half-Heusler MgAuSn (F-43m): theory against experiment

Lattice constant a: calculated: DFT (PBEsol) 6.416 Å; DFT (PBE) 6.51 Å; r2SCAN meta-GGA 6.441 Å | experiment: 6.41 Å (filled zinc blende type)
Volume: calculated: AM05+SOC 21.9 Å³/atom; r2SCAN+SOC 22.08 Å³/atom; r2SCAN meta-GGA 22.25 Å³/atom; DFT (PBE) 22.99 Å³/atom; HSE06 hybrid DFT 22.33 Å³/atom; DFT-LDA 21.37 Å³/atom; SevenNet-l3i5 (machine-learned potential) 23.11 Å³/atom; MS2 21.96 Å³/atom; PBEsol+SOC 21.86 Å³/atom; PBE+D3 22.75 Å³/atom; PBE+D3(BJ) 22.47 Å³/atom; DFT (PBEsol) 22.04 Å³/atom; MS0 21.83 Å³/atom; PET-MAD-S 1.6 (machine-learned potential) 22.29 Å³/atom | experiment: 21.95 Å³/atom (diffraction)